- CuSc2Si [P2_1/m, no. 11]: r²SCAN bulk elastic modulus 95 GPa
- YMnAl [Imma]: r²SCAN bulk elastic modulus 70 GPa
- BiIn(BO3)2 [C2]: G0W0 with the Bethe-Salpeter equation (from r2SCAN) (remark: estimated for the indirect exciton, with the direct one at 5.43 eV) computed optical gap E_opt from G_0W_0 plus the Bethe-Salpeter equation 5.05 eV
- Nb7Re [I4/mmm]: r²SCAN bulk elastic modulus 195 GPa
- MoIn6O12 [R-3, no. 148], point defect Li_{In}: the study of a defect (r2SCAN, against HSE06's band edges) mid-gap defect formation energy in the most favourable chemical-potential limit 2.48 eV
- CdHgOSe [Pca2_1, no. 29]: r2SCAN+rVV10 net magnetic moment μ 0.00 μB/atom
- GaCdCuS3 [Cm, no. 8]: HSE06 computed band gap 1.41 eV
- beta-beryllium oxide: r²SCAN volume per atom 7.1 Å^3/atom; vs measured: volume 6.97 Å³/atom (diffraction)